DFT results

[r2SCAN+rVV10] LuTh2H6 (I4/mmm): rigidity modulus = 37 GPa, E = 99 GPa
[r2SCANh] Ra2BaWO6 (Fm-3m): average volume per atom = 18 Å3/atom
[r2SCAN+rVV10] CuFe₂O₂F₄ (P2₁/c, no. 14): lowest energy among non-FM spin configurations, referenced to FM = -127 meV per magnetic atom
[HSE06] Li2BaCu2P2 (P63/mmc): E_f = -0.8 eV atom⁻¹
[r2SCAN+U] LiFeCrF₆ (P4₂nm, no. 102): ρ_calc = 3.80 g/cm3, formation energy with respect to competing phases = -16 meV/atom
[the Bethe-Salpeter equation (on r2SCAN's bands)] TiO2(B) (C2/m): lowest singlet exciton binding energy from the Bethe–Salpeter equation = 0.736 eV, first bright exciton energy above S_1 = 8 meV, E(first non-dark singlet) − E(S_1) = 8 meV, total oscillator strength of the lowest bright exciton = 0.47 per nm³, oscillator strength of the first bright exciton along its strongest polarization direction = 1.4 per nm³, singlet–triplet energy gap ΔE_ST = 38.5 meV; vs lab value: TiO2 (P42/mnm): exciton binding 0.004 eV (by wavelength-modulated optical absorption, on a single crystal)
[r2SCAN] Cs₂NaVO₄ (P2₁/m, no. 11): magnetic moment = 0.0 μB/atom
[PBE] Sb2O3 (P-3m1): E_f = -1.3 eV atom⁻¹; vs lab value: Sb2O3 (cubic, Fd-3m): formation enthalpy -716.1 kJ/mol (298 K)
[r2SCAN] Y₂Al (Pnma, no. 62), no spin: average volume per atom = 27 Å3/atom
[r2SCAN] MnRhSi (P6̄2m, no. 189): magnetic moment = 1.3 μB/atom
[r2SCAN+U] KFeF4 (Cmcm): site magnetic moment (max.) = 4.03 μ_B, saturation magnetisation μ_0M_s = 0.00 T, lowest energy among non-FM spin configurations, referenced to FM = -96 meV per magnetic atom
[r2SCAN+U] Mn3O2F2 (I41md): magnetic moment = 0.0 μB/atom
[r2SCAN+rVV10] Cs2Tl4SbF9 (P1): average volume per atom = 21 Å3/atom
[HSE06] Sc₃CNF₂ (R3m, no. 160): calculated band gap = 1.2 eV
[r2SCAN] Rb₂Li₂SnO₄ (P1̄, no. 2): E_f = -1.8 eV atom⁻¹
[PBE] Y₃ScO₆ (R3̄, no. 148): ρ_calc = 4.73 g/cm3, cohesive energy per atom = 7.12 eV atom⁻¹
[r2SCAN+U+rVV10] Rb2AgFeCl6 (R3m): E_f = -1.5 eV atom⁻¹
[r2SCAN+rVV10] RbCu2TaTe4 (Ama2): average volume per atom = 31 Å3/atom
[r2SCAN] GdHg (Pm3̄m, no. 221): ρ_calc = 11.44 g/cm3, cohesive energy per atom = 2.79 eV atom⁻¹, DOS at E_F = 0.67 per eV per atom
[PBE] TaCr2 (Fd-3m): ρ_calc = 11.37 g/cm3, formation energy with respect to competing phases = -119 meV/atom, cohesive energy per atom = 5.58 eV atom⁻¹, DOS at E_F = 0.97 per eV per atom; vs lab value: TaCr2 (phase not stated): density 11.23 g/cm³ (X-ray density)
[r2SCAN] ThUAu₄ (P6/mmm, no. 191): magnetic moment = 0.0 μB/atom
[r2SCAN+D4] (POCl₃)(P₄O₉) (Cm, no. 8): calculated lowest direct bandgap = 5.09 eV
[r2SCAN+U] NaLaVO4 (P4/nmm): formation energy with respect to competing phases = 34 meV/atom
[HSE06] PbHfBr6 (P-31c): calculated lowest direct bandgap = 3.37 eV